When tetragonal Ge5La8Pt (space group I-4) is calculated with r2SCAN meta-GGA, the C11 is 102 GPa, the C12 is 33.1 GPa, the C13 is 28.3 GPa, the C33 is 88.3 GPa, the C44 is 19.4 GPa and the C66 is 23.5 GPa.
We ran r2SCAN+rVV10 on Sr2AlSiP (space group P21/m) and found that its electron effective mass is 0.50 mₑ.
We ran r2SCAN+rVV10 on monoclinic AsPSr3 (space group C2/c) and found that its energy offset between the first and second valence bands is 0.10 eV.
We ran HSE06 hybrid DFT on monoclinic Ag2In2Se6Si (space group Cc) and found that its computed E_g (direct) is 1.42 eV and its computed E_gap with SO coupling is 1.41 eV. When it is measured, the optical gap is 1.68 eV (single crystal, 300 K, at fixed absorption level 300 cm-1, optical transmission) and the band gap is 1.76 eV (100 K, optical absorption edge).